Simulation summary

Task: estimate the PBE result for Hf2As2S [P-3m1] (remark: doubtful).
Answer: static relative permittivity 89.8

Q: What does PBE give for Cd3Pr [R-3m] (remark: doubtful)?
A: The DOS within ~0.4 eV of EF is 1.357 states/eV per atom.

Task: estimate the PBE result for vacancy-ordered double perovskite rubidium hexachlorotellurate(IV) (under biaxial strain of -3.6% in the (001) plane).
Answer: lowest zone-centre optic mode frequency (negative when imaginary) -30.73 cm^-1, average high-frequency dielectric constant 3.224, direction-averaged n(0) 1.796 and double refraction (ne − no) -0.007
In experiments on unstrained Rb2TeCl6 (Fm-3m), the refractive index is 1.867 (powder, at 589 nm, grain immersion in white light).

Task: estimate the SevenNet-l3i5 (machine-learned potential) result for Al2LuLaO6 [P-3m1].
Answer: polycrystalline shear modulus in the Voigt-Reuss-Hill approximation 63.65 GPa, aggregate Young's modulus Y (VRH) 168.8 GPa, elastic constant C11 202.2 GPa, elastic constant C12 116.4 GPa, elastic constant C13 146.2 GPa and elastic constant C33 263.3 GPa

Task: estimate the EAM (force field) result for B2 MgAg [Pm-3m] (+1.5% biaxial strain in the (111) plane, other dimensions held).
Answer: E(ε) − E(0) 4.828 meV per atom and average in-plane stress (tensile positive) 2.513 GPa

Q: What does PBE+D3(BJ) give for TaZrHf2Se8 [P2/m] (under uniaxial strain of -1% in the [010] direction) (remark: doubtful)?
A: The DOS within ~0.4 eV of EF is 0.273 states/eV per atom.

Task: estimate the PBEsol result for Hf2SrBaO6 [Fm-3m] (remark: doubtful).
Answer: direction-averaged hole mass mh (harmonic mean) 1.252 m₀

Task: estimate the LDA result for MnBN2 [P-6m2].
Answer: ΔEf -0.40 eV atom⁻¹

Task: estimate the PBEsol result for Zr3Hf2N5 [C2/m].
Answer: DOS within ~0.2 eV of EF 0.320 states/eV per atom

Q: What does MACE-MPA-0 (machine-learned potential) give for palladium monoxide [Fm-3m]?
A: The ΔEf is -0.12 eV atom⁻¹.
Measurements on PdO (P42/mmc) find a formation enthalpy of -27.6 kcal/mol (298 K).

Q: What does SCAN give for NbTiO4 [R-3m] (lattice fixed to that of HfNbO4)?
A: The net magnetic moment μ is 0.17 μ_B/atom.

Task: estimate the PET-OMat-S+D3(BJ) (machine-learned potential) result for WMoS2Se2 [P-6m2] (-3% biaxial strain in the (0001) plane).
Answer: atomic volume 17.8 Å^3/atom

Q: What does SCAN give for Cs6OBr4 [R-3c]?
A: The atomic volume is 43.0 Å^3/atom.

Task: estimate the r2SCAN result for MoW2TaSe8 [P3m1].
Answer: DOS within ~0.4 eV of EF 0.186 states/eV per atom

Task: estimate the PBEsol result for vysotskite (palladium monosulfide) [P42/m].
Answer: atomic volume 16.9 Å^3/atom
As measured, PdS (P42/m) has a volume of 17.08 Å³/atom (diffraction).

Q: What does PBEsol give for cubic strontium difluoride (under biaxial strain of +1.2% in the (110) plane)?
A: The E(ε) − E(0) is 1.375 meV per atom and the average in-plane stress (tensile positive) is 1.454 GPa.

Task: estimate the PBE result for MoWO6 [P4mm] (P = 6 GPa).
Answer: theoretical minimum direct band gap 0.183 eV

Q: What does PBEsol give for chalcopyrite copper aluminium disulphide (lattice fixed to that of CuGaS2)?
A: The direction-averaged hole mass mh (harmonic mean) is 0.633 m₀.
Measurements on unstrained CuAlS2 (I-42d) find a hole mass of 1.1 m_e (single crystal, heavy holes, topmost valence band V1, from exciton translation mass 1.0-1.3, exciton reflectivity analysis).

Q: What does PET-OMat-S (machine-learned potential) give for W2TeS6O3 [Cmmm] (remark: without LO-TO splitting)?
A: The ω_max(Γ) is 616 cm^-1.

Q: What does r2SCAN give for ZnCd2SSe2 [I-4m2]?
A: The K0 is 59 GPa.

Q: What does rev-vdW-DF2 give for TiSiCSn [R3m]?
A: The DOS within ~0.2 eV of EF is 0.641 states/eV per atom, the spin polarisation of the electronic states near the Fermi level is 14.36 % and the largest atomic spin magnetic moment is 0.329 μB.

Q: What does PW91 give for MoNbTa [P3m1]?
A: The atomic volume is 17.3 Å^3/atom.

Q: What does PBE give for FeRu [Cmmm] (P = 4 GPa)?
A: The largest Fe–ligand distance in the first coordination shell is 3.025 Å and the volumetric strain is -1.872 %.

Q: What does PBEsol give for NiCoSi4 [P4/mmm]?
A: The DOS within ~0.2 eV of EF is 0.178 states/eV per atom.

Q: What does TPSS give for AlB2-type Ga2Ca [P6/mmm]?
A: The theoretical energy gap is 0.00 eV.

Task: estimate the PBEsol result for Hf2Si3Ge5 [I-4m2].
Answer: volumetric mass density 5.633 g/cm3, mean nearest-neighbor separation 2.448 Å, a-axis lattice constant 3.956 Å, cell parameter along the c axis 30.30 Å and average Hf-site bond length (4 nearest neighbors) 2.625 Å

Q: What does MACE-MPA-0 (machine-learned potential) give for Ag2SnBr4Cl2 [I4/mmm] (remark: doubtful: it relaxed to a cell whose proportions differ from the given one's by over 8%; without LO-TO splitting)?
A: The ω_max(Γ) is 310 cm^-1.

Q: What does AM05 give for PtReSb [F-43m] (lattice fixed to that of MnPtSb)?
A: The DOS within ~0.2 eV of EF is 1.543 states/eV per atom, the Fermi velocity averaged over the Fermi surface is 2.602 10⁵ m/s, the spin polarisation of the electronic states near the Fermi level is -9.39 % and the largest atomic spin magnetic moment is 0.879 μB.

Task: estimate the PW91 result for Sc2BiAlO6 [R3].
Answer: theoretical minimum direct band gap 2.625 eV

Task: estimate the RPBE result for rock-salt lanthanum monoarsenide (remark: doubtful).
Answer: DOS within ~0.2 eV of EF 0.066 states/eV per atom

Task: estimate the HSE06@PBE result for AlGa2InO6 [R3] ((0001)-plane biaxial strain: +3%, cell clamped out of plane).
Answer: theoretical minimum direct band gap 3.498 eV

Task: estimate the HSE03 result for a freestanding sheet of PtSnSe4.
Answer: theoretical energy gap 1.42 eV